DFT results

C1 Ca1 F1 K1 O3 in P-6m2, #187, (0001) biaxial strain, ε = -1%
functional: PET-MAD-S 1.6 (machine-learned potential)
cell volume per atom: 14.0 Å3/atom
expt.: unstrained C1 Ca1 F1 K1 O3 (P-6m2): volume 14.34 Å³/atom (295 K, diffraction)

Fe3CoPdNi7 in Pmm2, +1.5% biaxial strain in the (001) plane
functional: PET-OMat-S (machine-learned potential)
cell volume per atom: 11.6 Å3/atom